First-principles data

With LAK, we obtain for tetragonal Hf<sub>3</sub>Fe<sub>2</sub>Ni [P4/mmm] (+3% uniaxial strain along [100], other dimensions held) a near-Fermi-level density of states (DOS, window half-width ≈ 0.2 eV) of 0.791 states/eV per atom.
With r2SCAN meta-GGA, we obtain for hexagonal SrAuAs [P-6m2] a volumetric mass density of 7.960 g/cc, a mean NN distance of 2.838 angstrom, a unit-cell parameter a of 4.452 angstrom, a unit cell dimension c of 4.369 angstrom and a mean distance d<sub>avg</sub> of the 3 nearest atoms from the As site of 2.570 angstrom.
Calculations on CuAlS2 [P63/mmc] (+2.4% uniaxial strain along [11-20]) with GAM yield an ε(0) of 11.3. In experiments on unstrained CuAlS2 (I-42d), the static permittivity is 7.
Calculations on chalcopyrite copper indium diselenide [I-42d] (+1.6% uniaxial strain along [110]) with r2SCAN meta-GGA (remark: without LO-TO splitting) yield a highest phonon wavenumber at q = 0 (without LO–TO splitting) of 208 cm-1. In experiments on unstrained CuInSe2 (I-42d), the highest zone-centre phonon is 212 cm⁻¹ (unpolarised far-infrared reflectivity).
With DFT-LDA, we obtain for rhombohedral Ir<sub>3</sub>Au [R-3m] a calculated band gap of 0.00 eV.
Calculations on hexagonal Cd<sub>3</sub>AlB<sub>8</sub> [P6/mmm] with r2SCAN meta-GGA yield an E<sub>f</sub> of 0.35 eV/atom.
Calculations on Zn2SnSiO6 [R3] with r2SCAN meta-GGA yield an ε(0) of 17.2.
With BLYP, we obtain for tetragonal Ti<sub>2</sub>Ni<sub>3</sub>Al [P4/mmm] (remark: doubtful: it includes the strain energy of another functional's geometry) an E<sub>f</sub> of -0.46 eV/atom.
With MACE-MPA-0+D3(BJ) (machine-learned potential), we obtain for Ga3P2As [P3m1] (-1.5% biaxial strain in the (0001) plane) an energy difference ΔE with respect to the unstrained lattice of 5.172 meV per atom and a mean biaxial stress (tension positive) of -2.661 GPa.
With LDA (VWN), we obtain for ZnIrBa2O6 [Fm-3m, #225] (at p = 12 GPa) (remark: not the ground state) a magnetic moment per atom of 0.16 μB/atom.
Calculations on NiSbO2 [C2221] (+3% uniaxial strain along [100]) with r2SCAN meta-GGA yield a maximum first-shell bond length around oxygen of 2.287 angstrom and an avg. transverse strain ε<sub>T</sub> of -0.993 %.
With DFT (PBEsol), we obtain for monoclinic BaSr<sub>2</sub>LaO<sub>4</sub> [Cm] an E<sub>f</sub> of -2.77 eV/atom.
With r2SCAN meta-GGA, we obtain for YAlO3 [Pmc21] a lowest zone-centre optic mode frequency (negative when imaginary) of 122.1 cm-1, a lattice thermal conductivity at 300 K, averaged over x, y and z of 9.649 W/m·K and a mean κ<sub>lat</sub> of the monoisotopic crystal at T = 300 K of 9.653 W/m·K. Measurements on YAlO3 (orthorhombic, Pnma) find a thermal conductivity of 11 W/(m K) (single crystal, 300 K, undoped).
With r2SCAN meta-GGA, we obtain for monoclinic SnSi<sub>2</sub>Ge<sub>3</sub> [Cm] (+2% biaxial strain in the (001) plane) a lowest zone-centre optic mode frequency (negative when imaginary) of 75.03 cm-1.
With r2SCAN meta-GGA, we obtain for rhombohedral MgLaCuAu [R3m] a near-Fermi-level density of states (DOS, window half-width ≈ 0.2 eV) of 0.644 states/eV per atom, a mean carrier speed at the Fermi energy of 5.065 10⁵ m/s, a direction-averaged Drude plasma frequency of 4.922 eV, an ω<sub>p</sub> (basal plane) of 5.540 eV, a Drude plasma frequency for light polarized along c of 3.363 eV and a direction-averaged resistivity scaling figure of merit (ρ<sub>0λ</sub>) of 12.03 10⁻¹⁶ Ω m².
With DFT (PBEsol), we obtain for orthorhombic KHS (potassium hydrosulfide) [Cmcm] a volume of 21.6 Å3/atom.